First-principles data

ThSiO4 (space group I41/amd), (110) surface, 12.6 Å film by HSE06 hybrid DFT → ionisation energy 8.10 eV
In₄Se₃S (space group C2/m) by HSE06@PBE → calculated smallest direct gap 1.179 eV
(0 0 1) AlSc₂N₃ surface (space group I4/mmm), 13.1 Å thick by r2SCAN+rVV10 → ionisation energy 3.20 eV
Rb2NiF6 (space group Fm-3m) by HSE03 → calculated largest eigenvalue gap in the neighborhood of the Fermi level 5.443 eV, calculated occupied-unoccupied gap 4.135 eV
WMoSe₂Te₂ (space group P-6m2), substitutional Ta on the Mo site (Ta_Mo), substitution level 1/4 by rev-vdW-DF2 → substitutional energy 0.12 eV
(1 1 0) SrCaSbI surface (space group P4/mmm), 9.9 Å thick by DFT (PBEsol) → calculated smallest direct gap 0.409 eV
(11-20) Y₃C₂I surface (space group P-3m1), 3.7 Å thick by r2SCAN meta-GGA → CBM depth below vacuum 1.84 eV
Al₅P₄As (space group R3m) by DFT (PBE) (remark: without LO-TO splitting) → highest Γ-point phonon frequency 459 cm⁻¹
(1 0 0) AuCu₂Sn surface (space group Ama2), 8.9 Å thick by DFT (PBE) → surface energy σ 0.73 J m-2
body-centered cubic niobium by DFT (PBEsol) → mean atomic volume 17.5 Å³ per atom [experiment: volume 18.56 Å³/atom (diffraction)]
BiSb3SeTe5 (space group Cm), sheet, 2 layers by PBE+D3(BJ) → CBM depth below vacuum 4.40 eV
aluminum monoselenide (space group C2/m), isolated sheet, 3 layers thick by DFT-LDA → CBM depth below vacuum 3.86 eV
(1 1 0) β-cristobalite silica surface (space group I-42d), 7.1 Å thick by PBE0@PBE → CBM depth below vacuum 3.70 eV [experiment: SiO2 (amorphous): electron affinity 0.9 eV (298 K)]
Li4Co3OF8 (space group Cm), neutral F vacancy (site 6 of 8), 48-atom cell by DFT (PBEsol) → total spin moment per cell 26 μB, largest local magnetic moment (spin contribution) 2.539 μB
In2PSb (space group R3m), (11-20) surface, 4.4 Å film by DFT (PBE) → ionisation energy 4.93 eV
(1 0 0) RbGaF₄ surface (space group I-4m2), 14.8 Å thick by DFT (PBE) (remark: doubtful: it includes the strain energy of another functional's geometry) → surface energy σ 0.02 J m-2
Hf4ZrN5 (space group R-3m) by AM05 → electronic DOS in a window of about ±0.4 eV centered on the Fermi energy 0.299 states/eV per atom
Au₂SnTe₃ (space group Imm2) by DFT (PBEsol) → electronic DOS in a window of about ±0.2 eV centered on the Fermi energy 0.249 states/eV per atom
(0 0 1) diamond cubic silicon surface (space group Fd-3m), 5.4 Å slab, dangling bonds saturated with H by DFT (PBE) → ionisation energy 5.40 eV
Ca₄InBi (space group P4mm) by r2SCAN meta-GGA (remark: doubtful) → electronic DOS in a window of about ±0.4 eV centered on the Fermi energy 0.625 states/eV per atom
orthorhombic palladium disulfide (space group Pbca), substitutional Br on the S site (Br_S), substitution level 1/16 by rVV10 → substitutional energy 0.75 eV
TiMo₃S₄Te₄ (space group P3m1), neutral Te vacancy defect (Vac_Te) (site 1 of 4), 36 atoms per supercell, pure elements as reference by DFT (PBE) (remark: doubtful: it includes the strain energy of another functional's geometry) → energy of formation 0.19 eV
(1 1 0) Heusler Co₂MnGa surface, 6.0 Å thick by DFT (PBEsol) → avg. NN distance rNN 2.384 Å, vertical distance between the film's topmost and bottommost nuclei 4.273 Å, minimum atomic pair distance r_min 2.331 Å
(11-20) CdHgAsI surface (space group R3m), 9.2 Å thick by DFT (PBEsol) → calculated smallest direct gap 1.292 eV
O'3-NaNiO2 (space group C2/m) by DFT (PBEsol) → a 5.355 Å, b-axis lattice constant 2.830 Å, c lattice constant 5.518 Å [experiment: a = 5.321, b = 2.844, c = 5.582 Å (powder diffraction, on the paper's own axes)]
SnGeSe₄ (space group P2/m), isolated sheet, 1-layer by optB88-vdW (remark: doubtful: it includes the strain energy of another functional's geometry) → ΔHf -0.11 eV per atom
arsenic triselenide (space group C2/m) by PBE+D3(BJ) → electron effective mass 0.21 mₑ [experiment: As2Se3 (phase not stated): electron mass 0.36 m_e]
tetragonal molybdenum digermanide, substitutional Pb on the Mo site (Pb_Mo), 1-in-9 doping, with +1% equibiaxial strain parallel to (001) by DFT (PBEsol) → a 3.332 Å, c lattice constant 8.368 Å, average nearest-neighbor distance at the 10-coordinate dopant site 2.857 Å, change in average atomic volume 2.678 %
AsP (space group C2), isolated sheet, 3 layers thick by PBE+D3(BJ) → ionisation energy 4.32 eV
L12 Pd3Fe (space group Pm-3m), (111) surface, 4.4 Å film by r2SCAN meta-GGA → electronic DOS in a window of about ±0.2 eV centered on the Fermi energy 0.906 states/eV per atom, spin polarization around the Fermi energy -59.95 %, largest local magnetic moment (spin contribution) 3.508 μB
InGa₃Se₄ (space group P2₁/m), isolated sheet, 2 layers thick by PBE+D3(BJ) → cleaving energy 0.31 J m-2
Al₂Cu (space group Cmcm) by DFT (PBEsol) → mean atomic volume 14.2 Å³ per atom [experiment: Al2Cu (I4/mcm): volume 14.96 Å³/atom (diffraction)]